formula; space group; theory; V/N [Å³/atom]; experimental value
CaC2-type cerium dicarbide; -; revPBE+D3; 14.4; volume = 16.21 Å³/atom (diffraction)
ScPd; Pm-3m, cubic; rVV10; 18.4; volume = 17.69 Å³/atom (diffraction)
YSAG (yttrium scandium aluminum garnet); -; rev-vdW-DF2; 11.8; volume = 11.55 Å³/atom (diffraction)
GaNb4S8; F-43m; rev-vdW-DF2; 19.2; volume = 19.14 Å³/atom (293 K, diffraction)